Tersoff (force field) predicts that ordered Ge0.6Si0.4 [R-3m] (-1.2% biaxial strain in the (0001) plane) has an E_strain of 3.916 meV atom⁻¹ and a mean in-plane stress σ∥ (positive = tensile) of -2.463 GPa.

DFT (LDA) predicts that InAl2AsSb2 [P3m1] has a formation energy of -0.17 eV per atom.

DFT-r2SCAN gives W3VSi8 [P2/m] a volume of 13.2 Å3/atom.

PET-OMAD-S (machine-learned potential) gives Ta2ZrN3 [P-62m] (on the lattice of Ta2NbN3) a lowest Γ-point phonon frequency excluding acoustic modes (imaginary reported as negative) of 181.1 cm-1.

PET-OMAD-S (machine-learned potential) gives CsTlF3 [Fm-3m] (+1.6% biaxial strain in the (110) plane, other dimensions held) an E_strain of 2.378 meV atom⁻¹ and a mean in-plane stress σ∥ (positive = tensile) of 1.064 GPa.

DFT-PBEsol gives RuNiPt2 [P4/mmm] (on the lattice of RuNiCu2) an electronic density of states near the Fermi level (within about 0.2 eV) of 1.196 states/eV per atom, a Fermi-surface average of vF of 3.661 10⁵ m/s, a max. atomic spin moment ms of 0.000 μB, an unscreened plasma energy averaged over polarisation directions of 7.874 eV, a bare in-plane plasma frequency ωp,ab of 7.947 eV and a Drude plasma energy ħω_p along the c axis of 7.724 eV.

PET-MAD-S 1.6 (machine-learned potential) gives HfZr3Se8 [P-4m2] (at 1.5 GPa) a volume of 24.0 Å3/atom.

PET-OMAD-S+D3(BJ) (machine-learned potential) predicts that monoclinic InSe [C2/m] (+2.25% uniaxial strain along [010]) has a volume of 23.9 Å3/atom.

Experiment gives GaP (F-43m) a shear modulus of 58 GPa (zincblende, isotropic polycrystal average), a Young's modulus of 142 GPa, a C11 of 140.5 GPa (298 K), a C12 of 62.03 GPa (zinc blende, 300 K) and a C44 of 71.6 GPa (zincblende). DFT-PBE predicts that cubic GaP has an isotropic shear modulus μ (Hill approximation) of 50.28 GPa, an E_Hill of 123.0 GPa, a C11 of 121.9 GPa, a C12 of 50.33 GPa and a C44 of 63.15 GPa.

PBE0@PBE predicts that ordered CdSe0.5Te0.5 [R3m] has a computed minimum vertical band gap of 1.606 eV.

r²SCAN+D3(BJ) predicts that PbSnI6 [R3] (-1.6% uniaxial strain along [11-20]) has a CBM effective mass of 0.85 m_e.

rev-vdW-DF2 gives Li2AuSn [F-43m] (+1.2% biaxial strain in the (111) plane) an electronic density of states near the Fermi level (within about 0.2 eV) of 0.261 states/eV per atom, a Fermi-surface average of vF of 10.35 10⁵ m/s, an E_strain of 2.108 meV atom⁻¹ and a mean in-plane stress σ∥ (positive = tensile) of 1.557 GPa.

SCAN gives MnI2 [C2/m] (-0.8% uniaxial strain along [010]) a net spin moment of 0.00 μB/atom.

SCAN gives VTiSi2 [Pmmm] (on the lattice of HfTiSi2) an electronic density of states near the Fermi level (within about 0.2 eV) of 0.795 states/eV per atom and a Fermi-surface average of vF of 3.368 10⁵ m/s.

MACE-MPA-0 (machine-learned potential) gives Ge2Sc2SeTe4 [Cm] a volume of 28.7 Å3/atom.

DFT-PBEsol predicts that ordered Sc0.25In0.25Al0.5N [P-42m] (on the lattice of ScGaAl2N4) has a lowest Γ-point phonon frequency excluding acoustic modes (imaginary reported as negative) of 158.5 cm-1, a mean clamped-ion dielectric constant of 5.857, a static refractive index n(0) averaged over directions of 2.420 and an optical anisotropy Δn (ne − no) of 0.060.

SevenNet-0+D3(BJ) (machine-learned potential) gives rhombohedral Sb2Se3 a C44 of 16.28 GPa and a νH of 0.356.

DFT-PBEsol predicts that half-Heusler YNiBi [F-43m] has a bulk modulus B0 of 91 GPa.

DFT-PBE gives SrAl2TiO6 [P4/mmm] (remark: doubtful: it includes the strain energy of another functional's geometry) a formation energy of -2.60 eV per atom.

PBE+U gives FeCoTe3O8 [C2] a max. atomic spin moment ms of 3.740 μB.

PET-MAD-S 1.6 (machine-learned potential) gives Hg2AsF [P-6m2] a formation energy of -0.54 eV per atom.

In experiments on unstrained ScCuS2 (P3m1), the volume is 18.40 Å³/atom (diffraction). DFT-PBEsol predicts that ScCuS2 [P3m1] (-0.8% uniaxial strain along [0001]) has a volume of 17.5 Å3/atom.

DFT-r2SCAN gives Bi2WO6 [Cmce] (+2% uniaxial strain along [001]) a computed energy gap of 1.00 eV.

SevenNet-0 (machine-learned potential) gives Pd2Co3 [I4/mmm] a volume of 12.8 Å3/atom.

In the lab, CdTe (F-43m) shows a Poisson's ratio of 0.4. In the lab, CdTe (zincblende, F-43m) shows a longitudinal speed of sound of 3.4 km/s (300 K), a transverse speed of sound of 1.7 km/s (300 K) and a Debye temperature of 160 K (calorimetric, low-temperature limit). PBEsol+D3(BJ) gives wurtzite CdTe [P63mc] a C33 of 71.83 GPa, a C44 of 8.87 GPa, a νH of 0.408, a longitudinal acoustic velocity (polycrystalline average) of 3.133 km s⁻¹, a transverse wave speed cT in a polycrystalline solid of 1.236 km s⁻¹ and a Debye temperature derived from elastic moduli of 130.6 K.

DFT-PBEsol gives YMg3Si2 [P6/mmm] (at 1.5 GPa) a volume of 19.7 Å3/atom.

Experiment gives GaP0.5As0.5 (alloy, F-43m) a band gap of 2.0 eV (300 K). DFT-PBEsol gives ordered GaP0.5As0.5 [P3m1] a computed energy gap of 0.95 eV.

DFT (LDA) predicts that TaFeSb [F-43m] (on the lattice of VFeSb) has a net spin moment of 0.00 μB/atom.

PET-OMat-S (machine-learned potential) predicts that Sr2TiNbO6 [P4/mmm] (+0.8% biaxial strain in the (110) plane) has an E_strain of 1.761 meV atom⁻¹ and a mean in-plane stress σ∥ (positive = tensile) of 2.689 GPa.

DFT-PBEsol predicts that ordered Hg0.4Mg0.6S0.8Se0.2 [R3m] (+1% biaxial strain in the (0001) plane) has an a-axis lattice constant of 4.157 angstrom, a length of lattice vector c of 49.35 angstrom, a density of 4.595 g/cc, a mean NN distance of 2.500 angstrom, a distance from mercury to the closest atom in its first coordination shell of 2.541 angstrom and a longest Hg bond length in the first coordination shell of 2.611 angstrom.

PET-OMAD-S (machine-learned potential) gives CoNiGeSi [Pmc21] (+1.8% shear strain between [001] and [100]) an E_strain of 1.674 meV atom⁻¹ and a shearing stress (τ) of 2.418 GPa.

DFT-r2SCAN gives a sheet of HfGe3Se6S2 an electronic density of states near the Fermi level (within about 0.2 eV) of 0.194 states/eV per atom.